Simulation summary

When w-AlN (under biaxial strain of +3.6% in the (0001) plane, other dimensions fixed) is calculated with DFT-r2SCAN, the static k value is 9.0. In the lab, unstrained AlN (hexagonal, P63mc) shows a static permittivity of 8.5. We ran r2SCAN+D3(BJ) on 2H-AlP (P = 1.5 GPa) and found that its static k value is 9.5. As measured, AlP (zincblende, F-43m) at ambient pressure has a static permittivity of 9.9. When Li3N (P6/mmm) (+1.5% biaxial strain in the (10-10) plane) is calculated with DFT-PBEsol (remark: doubtful), the static k value is 11.0. In the lab, unstrained Li3N (P6/mmm) shows a static permittivity of 10.5 (in the basal plane, infrared reflectivity). We ran RPBE on tetragonal Ba1 Cl1 H1 (P4/nmm) and found that its static k value is 11.6. When trigonal ordered Mg<sub>0.5</sub>Zn<sub>0.5</sub>S<sub>0.5</sub>Se<sub>0.5</sub> (P3m1) (+1.2% equibiaxial strain in (0001)) is calculated with DFT-PBEsol, the static k value is 8.6. We ran PBE+D3(BJ) on orthorhombic ordered ZrNCl<sub>0.5</sub>Br<sub>0.5</sub> (Pmm2) (-0.8% equibiaxial strain in (001)) and found that its static k value is 16.3. We ran DFT-PBEsol on ScAs (F-43m) and found that its static k value is 13.0. When AlNO4 (P21) is calculated with DFT-PBEsol, the static k value is 6.3. When Mo2Se3Te (P3m1) (+2.4% biaxial strain in the (0001) plane, other dimensions held) is calculated with PBE+D3(BJ) (remark: doubtful), the static k value is 16.3. We ran DFT-PBE on orthorhombic Cd1 Mg1 O3 Zn1 (Imm2) (+3% uniaxial deformation along [100]) (remark: doubtful) and found that its static k value is 9.9. We ran DFT-PBEsol on trigonal Ca1 Mg2 Sb2 (P-3m1) (-1.5% equibiaxial strain in (0001)) and found that its static k value is 16.4. When fluorite-type SrCl<sub>2</sub> (+1% equibiaxial strain in (001)) is calculated with DFT-PBEsol, the static k value is 8.1. Experimentally, unstrained SrCl2 (Fm-3m) has a static permittivity of 9.19 (298 K).